DFT results

WMoS2Se2 in P3m1, +1.2% biaxial strain in the (0001) plane; PBE+D3(BJ); mean atomic volume 18.9 Å³ per atom
cubic SrVO3 in Pm-3m, spins alternating (111) planes; PBE; mean atomic volume 11.5 Å³ per atom; vs lab value: SrVO3 (Pm-3m): volume = 11.35 Å³/atom (diffraction)
FeNd₂BaS₅ in I4/mcm; PBE; mean atomic volume 23.3 Å³ per atom
ordered CdS₀.₅Se₀.₅ in Cm, (100)-plane biaxial strain: +1%; PBE; mean atomic volume 27.9 Å³ per atom